{"compound": "Hf2IrPtSnBi", "space_group": "Pmm2", "method": "DFT (r2SCAN)", "volume [Å³/atom]": 21.7}
{"compound": "BaY4Ge3Si2O17", "space_group": "P21/m", "method": "hybrid DFT (HSE06)", "volume [Å³/atom]": 14.0}
{"compound": "BaSrY2Al2Ti2O12", "space_group": "Cm", "method": "DFT (r2SCAN)", "volume [Å³/atom]": 11.2}
{"compound": "NdNi2Sb2", "space_group": "I4/mmm", "method": "DFT (r2SCAN)", "volume [Å³/atom]": 20.0}
{"compound": "Ni3ZnInGa", "space_group": "P-6m2", "method": "DFT-PBEsol", "volume [Å³/atom]": 14.6}
{"compound": "BaThO3", "space_group": "R-3c", "method": "DFT (r2SCAN)", "volume [Å³/atom]": 18.4, "experiment": "BaThO3 (Pm-3m): volume 17.98 Å³/atom (diffraction)"}
{"compound": "CdZnSi2As4", "space_group": "I-4", "method": "r²SCANh", "volume [Å³/atom]": 22.6}
{"compound": "ZnInAlS4", "space_group": "Imma", "method": "r²SCAN+rVV10", "volume [Å³/atom]": 19.5}
{"compound": "K3SbSe3", "space_group": "P213", "method": "r²SCAN+rVV10", "volume [Å³/atom]": 32.7, "experiment": "volume 33.51 Å³/atom (diffraction)"}
{"compound": "Co2MoTe6", "space_group": "P-31m", "method": "DFT (r2SCAN)", "volume [Å³/atom]": 22.9}
{"compound": "Cu2Be5SiO8", "space_group": "P2/m", "method": "r²SCAN+U", "volume [Å³/atom]": 7.8}
{"compound": "Ca3Sc2S5", "space_group": "R-3m", "method": "r²SCAN+rVV10", "volume [Å³/atom]": 20.3}
{"compound": "KAuS", "space_group": "Ccc2", "method": "HSEsol", "volume [Å³/atom]": 28.0, "experiment": "KAuS (Cmcm): volume 26.89 Å³/atom (diffraction)"}
{"compound": "BaAg2SiTe4", "space_group": "I-42m", "method": "DFT (r2SCAN)", "volume [Å³/atom]": 32.4}
{"compound": "Na2ZnSnS4", "space_group": "Pc", "method": "r²SCAN+rVV10", "volume [Å³/atom]": 24.3}
{"compound": "Mn2Si", "space_group": "P-62m", "method": "DFT (r2SCAN)", "volume [Å³/atom]": 13.0}
{"compound": "LiLaMg2", "space_group": "Fm-3m", "method": "DFT (r2SCAN)", "volume [Å³/atom]": 26.7}
{"compound": "BaAg8", "space_group": "Imm2", "method": "DFT (r2SCAN)", "volume [Å³/atom]": 22.6}
{"compound": "Ca2Si", "space_group": "P63/mmc", "method": "HSE06+D3", "volume [Å³/atom]": 29.9}
{"compound": "Cs5V2Se6", "space_group": "P1", "method": "DFT (r2SCAN)", "volume [Å³/atom]": 42.4}
{"compound": "delafossite CuCoO2", "method": "r²SCAN+U", "volume [Å³/atom]": 9.8, "experiment": "volume 10.05 Å³/atom (diffraction)"}
{"compound": "KAuTe", "space_group": "P63/mmc", "method": "hybrid DFT (HSE06)", "volume [Å³/atom]": 31.9, "experiment": "volume 30.36 Å³/atom (diffraction)"}
{"compound": "Ba2In3GaP4", "space_group": "P3m1", "method": "r²SCAN+rVV10", "volume [Å³/atom]": 26.7}
{"compound": "Sr4Ti5Si4O22", "space_group": "C2/m", "method": "DFT (r2SCAN)", "volume [Å³/atom]": 12.2, "experiment": "volume 12.09 Å³/atom (diffraction)"}
{"compound": "TiAlB4", "space_group": "P6/mmm", "method": "DFT (r2SCAN)", "volume [Å³/atom]": 8.5}
{"compound": "TiNiSb2", "space_group": "P-3m1", "method": "DFT-PBEsol", "volume [Å³/atom]": 18.8}
{"compound": "SrAlSn", "space_group": "P63/mmc", "method": "DFT (r2SCAN)", "volume [Å³/atom]": 28.8}
{"compound": "Cs2Ga2TaO5(AsO4)", "space_group": "P21/m", "method": "DFT (r2SCAN)", "volume [Å³/atom]": 16.4}
{"compound": "Ba4CaTiNb2O12", "space_group": "Fd-3m", "method": "DFT (r2SCAN)", "volume [Å³/atom]": 14.2}
{"compound": "Sr8Mg2NiPt", "space_group": "Imm2", "method": "DFT (r2SCAN)", "volume [Å³/atom]": 37.2}
{"compound": "CdBe3Te4", "space_group": "I-42m", "method": "hybrid DFT (HSE06)", "volume [Å³/atom]": 25.1}
{"compound": "Ta9Mo2Tc9", "space_group": "Pmmm", "method": "DFT (r2SCAN)", "volume [Å³/atom]": 15.9}